Computed values

VTe2 (P-6m2) by PBEsol+SOC -> net spin moment 0.3 Bohr magnetons per atom
ordered In0.75Ga0.25P0.25As0.75 (P3m1), +1.5% isotropic strain within the (0001) plane by DFT-PBEsol -> cell volume per atom 27 Å³ per atom
Ti3PtS4Te4 (P2/m) by rev-vdW-DF2 -> theoretical E_gap 0.0 eV
Cr3C2 (Cmcm), +2.4% uniaxial strain along [010] by HSE12 -> cell volume per atom 9 Å³ per atom [measured: unstrained Cr3C2 (Pnma): volume = 8.98 Å³/atom (diffraction)]
C10H15N3S8 (P1) by HSE06+D3 -> cell volume per atom 13 Å³ per atom
SrTe3 (P-421m) by GAM -> harmonic average of the effective mass of holes over crystal directions 0.828 m₀, Hill shear modulus 7.33 GPa, Young's modulus E in the Hill approximation 19.39 GPa, second-order elastic constant C11 33.36 GPa, second-order elastic constant C12 24.69 GPa
W2CrSe4Te2 (P3m1), -0.75% isotropic strain within the (0001) plane by evGW@r²SCAN -> theoretical E_gap 0.8 eV
HfSiC2 (P63mc) by SCAN -> cell volume per atom 13 Å³ per atom
Co7Al2 (P-3m1) by DFT-PBEsol -> average DOS within approximately ±0.2 eV of the Fermi level 1.326 states/eV per atom, spin polarization near the Fermi level -73.75 %, maximum local spin moment 1.633 μ_B
Ni3Fe (P63/mmc) by DFT (LDA) -> net spin moment 1.1 Bohr magnetons per atom [measured: Ni3Fe (Cu3Au type, Pm-3m): saturation moment per atom = 1.2 μB (ordered, approximate)]
hafnium oxide (Pmn21) by PET-OMAD-S+D3(BJ) (machine-learned potential) -> cell volume per atom 11 Å³ per atom [measured: HfO2 (P21/c): volume = 11.53 Å³/atom (diffraction)]
CsRbZnFeH6 (P3m1) by hybrid DFT (HSE06) -> theoretical direct band gap 3.806 eV, Hill shear modulus 15.93 GPa, Young's modulus E in the Hill approximation 39.95 GPa, second-order elastic constant C11 40.41 GPa, second-order elastic constant C12 16.88 GPa, second-order elastic constant C13 0.61 GPa